DFT results

According to HSE, rhombohedral MgCd3S2Se2 [R3m] has an atomic volume of 26.5 A^3/atom.
According to HSE, ZnIn3AsSe4 [P1] (P1 order with 39% unlike pairs) has an atomic volume of 28.3 A^3/atom.
According to r²SCAN, monoclinic cobalt monogermanide has an average DOS within approximately ±0.2 eV of the Fermi level of 0.500 states/eV per atom.
According to HISS, 1T-niobium ditelluride (uniaxial [11-20] strain of -1.6%) has an average DOS within approximately ±0.2 eV of the Fermi level of 0.478 states/eV per atom and a ⟨vF⟩ of 6.024 10⁵ m/s.
According to HSE, ZnAl2O4 [Cmcm] has a calculated minimum vertical band gap of 5.693 eV and a median ħω of optical transitions of 14.08 eV.
According to GGA-PBEsol, tetragonal WNi2Ga [P4/mmm] has an atomic volume of 12.4 A^3/atom.
At the EAM (force field) level, bcc iron (uniaxial [111] strain of -0.8%) shows a strain-induced change in total energy of 0.667 meV per atom and a uniaxial stress (+ tensile, − compressive) of -2.292 GPa.
At the PBEsol+SOC level, hexagonal CuMnS2 [P6_3/mmc] (lattice parameters set to CuCoS2 values) shows an average DOS within approximately ±0.2 eV of the Fermi level of 0.334 states/eV per atom, a highest spin moment of any atom of 1.960 μB and a magnitude of the largest atomic orbital magnetic moment of 0.009 μB.
At the r²SCAN level, trigonal HgZn3S4 [P3m1] shows a directional harmonic mean hole mass ⟨1/mh*⟩⁻¹ of 0.498 m0.
According to r²SCAN, rhombohedral Sn7S2SeTe4 [R3m] (lattice parameters set to Ge7S2SeTe4 values) has an average DOS within approximately ±0.4 eV of the Fermi level of 0.171 states/eV per atom.
According to SevenNet-l3i5 (machine-learned potential), orthorhombic MnCo3Te2Se2 [Cmm2] has an atomic volume of 19.4 A^3/atom.
At the r2SCAN+D3(BJ) level, C3H3BrN2O3 [P21/m] shows an atomic volume of 11.7 A^3/atom.
According to rVV10, monoclinic C13H9BrN2O2Se [P2_1/c] has an atomic volume of 10.8 A^3/atom.
At the GGA-PBEsol level, tetragonal dimanganese boride (Mn2B) [I4/mcm] (uniaxial [100] strain of -1.5%) shows a calculated electronic band gap of 0.00 eV. Experimentally, unstrained Mn2B (phase not stated) has a band gap of 0 eV (a metal, no gap).
At the PET-OMat-S (machine-learned potential) level, tetragonal triuranium silicide (under biaxial strain of +0.8% in the (100) plane) shows a strain-induced change in total energy of 2.160 meV per atom and a half-trace of the in-plane stress tensor (compression negative) of 2.195 GPa.
According to LDA, R-niobium(V) oxide (under biaxial strain of +1.5% in the (100) plane) has a calculated minimum vertical band gap of 3.019 eV. Measurements on unstrained Nb2O5 (orthorhombic T-phase, Pbam) find a band gap of 3.42 eV (powder, UV-vis spectroscopy).